Crystal, Symmetry, Case, Functional, Remark, Result, experiment
ScAl2BP4, "P3m1, No. 156", -, r²SCAN, -, effective mass of electrons 0.22 m₀, -
VOBr, -, "ultrathin sheet, biaxially strained in plane by +4%", optB86b-vdW+U, -, electron affinity (EA) 6.18 eV, -
TiZrO4, Pmn21, -, r²SCAN, -, computed lowest direct bandgap 2.584 eV, "TiZrO4 (alloy, Pbcn): band gap 3.65 eV (diffuse reflectance at room temperature)"
W4Mo2Ir3Ag3, "Pm, No. 6", -3% isotropic strain within the (001) plane, r²SCAN, -, longest center-to-vertex distance in the Ag coordination polyhedron 2.938 Å; out-of-plane strain normal to (001) 3.296 %, -
Sb2S3, -, "sheet, +1.5% biaxial strain in its plane", GGA-PBEsol, -, computed band gap 1.07 eV, -
sillimanite (Al2SiO5), -, +1.6% isotropic strain within the (100) plane, r²SCAN, -, longest center-to-vertex distance in the Al coordination polyhedron 1.945 Å; out-of-plane strain normal to (100) -1.606 %, -
Na3AgO, "Pm-3m, No. 221", -, r²SCAN, doubtful: the result may have an error that comes from the set-up or the analysis; without LO-TO splitting, highest phonon wavenumber at q = 0 (without LO–TO splitting) 374 cm^-1, -
MgCoO2, "R-3m, No. 166", -, PET-OMat-S (machine-learned potential), -, Voigt–Reuss–Hill shear modulus 102.4 GPa; E_Hill 248.6 GPa; elastic constant C11 289.7 GPa; elastic constant C12 78.21 GPa; elastic constant C13 66.63 GPa; elastic constant C33 301.1 GPa, -
Au, "I4/mmm, No. 139", -, r2SCAN+rVV10, -, elastic constant C44 34.58 GPa, -
Mg2CdZnO4, "Pm, No. 6", -, GGA-PBE, doubtful, ⟨ε∞⟩ 4.106; direction-averaged n(0) 2.026, -
LiMgBO3, "C2/c, No. 15", -, MACE-MPA-0 (machine-learned potential), without LO-TO splitting, highest phonon wavenumber at q = 0 (without LO–TO splitting) 1242 cm^-1, -
LaSnAlTiO6, "F-43m, No. 216", -1% [111] uniaxial strain, MACE-MPA-0+D3(BJ) (machine-learned potential), -, cell volume per atom 11.4 Å3/atom, -
Cd3In2, "P-3m1, No. 164", -, PET-OMAD-S (machine-learned potential), -, formation energy 0.07 eV atom⁻¹, -
PbSi4C3Ge2, "P3m1, No. 156", -, r2SCAN+rVV10, doubtful: it includes the strain energy of another functional's geometry, formation energy 0.14 eV atom⁻¹, -
Ga2AlP3, "P3m1, No. 156", +1.2% [1-100] uniaxial strain, GGA-PBEsol, -, cell volume per atom 20.4 Å3/atom, -
Li4AsH, "I41/a, No. 88", -1.5% [001] uniaxial strain, revPBE, -, "directionally averaged hole effective mass (harmonic mean) 0.997 m₀; total energy per atom referenced to zero strain 0.119 meV atom⁻¹; uniaxial stress (+ tensile, − compressive) -0.915 GPa", -
cubic LaCrO3, -, -, HSE, not the ground state, computed band gap 3.07 eV, LaCrO3 (Pnma): band gap 3.21 eV (powder)
Pb2TiSnO6, P4/mmm, -, PBE+U, -, directionally averaged hole effective mass (harmonic mean) 0.486 m₀, -
WSiC2, P63mc, -, optB88-vdW, doubtful: it includes the strain energy of another functional's geometry, formation energy 0.20 eV atom⁻¹, -
MnFe5Sn2Ge2, "Cm, No. 8", -, revTPSS, -, mean density of states in a window of roughly ±0.2 eV centred on EF 0.541 states/eV per atom; DOS spin polarization near EF -4.46 %; maximum local spin moment 2.280 Bohr magnetons, -
W3Mo4, "R3m, No. 160", -, PET-OMat-S (machine-learned potential), -, elastic constant C11 343.0 GPa; elastic constant C12 192.2 GPa; elastic constant C13 196.9 GPa; elastic constant C33 483.5 GPa; elastic constant C44 15.67 GPa, -
CsCl-type AgLi, Pm-3m, -, GGA-PBE, -, theoretical density 5.962 g/cm^3; avg. NN distance rNN 2.749 Å; lattice parameter along the a axis 3.174 Å; avg. NN distance at the Li site (8 neighbors) 2.749 Å, "density 5.99 g/cm³ (CsCl type), a = 3.17 Å (β, CsCl type, 298 K)"
rutile GeO2, P42/mnm, +1% biaxial strain in the (001) plane, HSE06@PBE, -, computed band gap 3.32 eV, "unstrained GeO2 (rutile, P42/mnm): optical gap 5.35 eV (direct-allowed transition)"
CdZn3Se4, P3m1, -, GGA-PBE, -, cell volume per atom 25.0 Å3/atom, -